DFT results

- monoclinic trilithium hexafluoroaluminate (C2/m): DFT-r2SCAN atomic volume 9.8 Å³/atom
- trigonal MoBeSe₂S (P3m1): HSE06+D3 atomic volume 17.3 Å³/atom
- IrSi3P3 (Cm): r2SCAN+rVV10 atomic volume 16.6 Å³/atom
- orthorhombic Ag₄MgCa (Cmmm): DFT-r2SCAN atomic volume 20.9 Å³/atom
- hexagonal Pt₂Ba (P6/mmm): r2SCAN+rVV10 atomic volume 25.4 Å³/atom
- orthorhombic SnMn₂S₄ (Cmmm): DFT-r2SCAN atomic volume 20.1 Å³/atom
- orthorhombic PdNb₂ (Fmmm): DFT-r2SCAN atomic volume 16.8 Å³/atom
- orthorhombic PbCs₂F₄ (Aea2): DFT-r2SCAN atomic volume 24.7 Å³/atom
- Cs3Ca2H4F3 (I4/mmm): r2SCAN+rVV10 atomic volume 20.1 Å³/atom
- trigonal Ta₂PSe₂ (P3̄m1): optB86b-vdW atomic volume 20.2 Å³/atom
- hexagonal AuScSi (P6̄m2): r2SCAN+rVV10 atomic volume 17.5 Å³/atom [lab value: volume 17.42 Å³/atom (diffraction)]
- tetragonal GeSiSe₄ (I4̄): r2SCAN+rVV10 atomic volume 26.3 Å³/atom
- rhombohedral In₃Ti₉H₂ (R3m): DFT-r2SCAN atomic volume 15.5 Å³/atom
- cubic Au₃Cu (Pm3̄m): DFT-r2SCAN atomic volume 16.1 Å³/atom [lab value: volume 17.07 Å³/atom (diffraction)]
- tetragonal MnKSb (P4/nmm): r2SCAN+rVV10 atomic volume 28.9 Å³/atom [lab value: volume 29.00 Å³/atom (diffraction)]
- tetragonal MgKP (P4/nmm): r2SCAN+rVV10 atomic volume 24.6 Å³/atom